DFT results

Q: What does GW (G₀W₀@r²SCAN) give for MgHg2S3 (Imm2) (start: r²SCAN)?
A: The theoretical band-gap energy is 1.73 eV.

Task: estimate the HSE06+D3 result for SbOBr (P4/nmm).
Answer: theoretical band-gap energy 2.23 eV

Q: What does r²SCAN give for Ti4As2O11 (C2/c)?
A: The theoretical band-gap energy is 2.55 eV.

Task: estimate the HSE06 result for Sb7PF40 (P-1).
Answer: theoretical band-gap energy 5.89 eV

Q: What does HSE06 with spin-orbit coupling give for the magnesium molybdenum oxide Mg3MoO6 (R-3)?
A: The theoretical band-gap energy is 3.81 eV.

Q: What does r²SCAN+U give for the cesium sodium chromium fluoride Cs2NaCrF6 (R-3m)?
A: The theoretical band-gap energy is 4.11 eV.

Q: What does r²SCAN give for intermetallic LaNi3CuZn (P2/m)?
A: The theoretical band-gap energy is 0.00 eV.

Task: estimate the HSE06 result for K2Sb4O11 (C2/m).
Answer: theoretical band-gap energy 3.88 eV

Task: estimate the r²SCAN result for intermetallic BaIr3Ga2 (P6/mmm).
Answer: theoretical band-gap energy 0.00 eV

Task: estimate the r²SCAN result for the barium rhodium germanide BaRhGe3 (I4mm).
Answer: theoretical band-gap energy 0.00 eV

Task: estimate the r²SCAN result for spinel cadmium thioaluminate.
Answer: theoretical band-gap energy 3.03 eV
Experiment gives CdAl2S4 (tetragonal, I-4) a band gap of 4.2 eV (approximate).

Q: What does HSE06 give for calcium amidoborane (C2)?
A: The theoretical band-gap energy is 5.18 eV.

Task: estimate the HSEsol result for the lithium rhodium tantalum oxide Li17RhTa18O36 (P-3m1).
Answer: theoretical band-gap energy 2.52 eV

Task: estimate the HSE06 result for the bismuth gallium zirconium oxide Bi15GaZr16O56 (R-3m).
Answer: theoretical band-gap energy 3.96 eV

Q: What does r²SCAN give for the tantalum molybdenum oxide TaMoO5 (C2/c)?
A: The theoretical band-gap energy is 0.59 eV.

Task: estimate the DD-r²SCANH with spin-orbit coupling result for the indium tin chloride InSnCl3 (R-3).
Answer: theoretical band-gap energy 4.01 eV

Task: estimate the r²SCAN result for scheelite-type lanthanum arsenate.
Answer: theoretical band-gap energy 4.95 eV

Task: estimate the HSE06 result for YS2 (C2/m).
Answer: theoretical band-gap energy 2.87 eV

Task: estimate the r²SCAN result for Ca2Ge3O8 (C2/m).
Answer: theoretical band-gap energy 3.84 eV

Task: estimate the HSE06 with spin-orbit coupling result for Ba2CdAs2 (Cmc21).
Answer: theoretical band-gap energy 0.97 eV

Q: What does r²SCAN give for VSn3Cu8Se4S8 (Cm)?
A: The theoretical band-gap energy is 0.00 eV.

Q: What does evGW0 give for Bi2W3O16Te2 (C2/c)?
A: The theoretical band-gap energy is 4.81 eV.

Task: estimate the MS2 result for SrPd2Zn3 (P6/mmm).
Answer: theoretical band-gap energy 0.00 eV

Q: What does HSE06 give for CaZnSi2P4 (I-4)?
A: The theoretical band-gap energy is 1.84 eV.

Task: estimate the HSE06 result for the lanthanum tin molybdenum oxide La17Sn6MoO36 (P1).
Answer: theoretical band-gap energy 2.13 eV

Task: estimate the r²SCAN result for Ag4TeO5 (C2/c).
Answer: theoretical band-gap energy 0.24 eV

Task: estimate the r²SCANh result for Zn4Cd4Mg8SeS15 (Cm).
Answer: theoretical band-gap energy 3.42 eV

Task: estimate the an optimally tuned hybrid with spin-orbit coupling result for double perovskite SnMgLa2O6.
Answer: theoretical band-gap energy 6.43 eV

Task: estimate the HSE06 result for Hg2AgBS4 (Pmn21).
Answer: theoretical band-gap energy 1.70 eV

Q: What does r²SCAN give for Ti2ZnAl (P4/mmm)?
A: The theoretical band-gap energy is 0.00 eV.

Task: estimate the DD-r²SCANH with spin-orbit coupling result for chalcopyrite lithium thioindate.
Answer: theoretical band-gap energy 4.00 eV
As measured, LiInS2 (orthorhombic wurtzite-type (beta-NaFeO2 type), Pna21) has a band gap of 3.57 eV (single crystal, 300 K, optical absorption edge).

Q: What does r²SCANh give for the lanthanum hafnium nitride LaHf3N5 (Cmcm)?
A: The theoretical band-gap energy is 1.00 eV.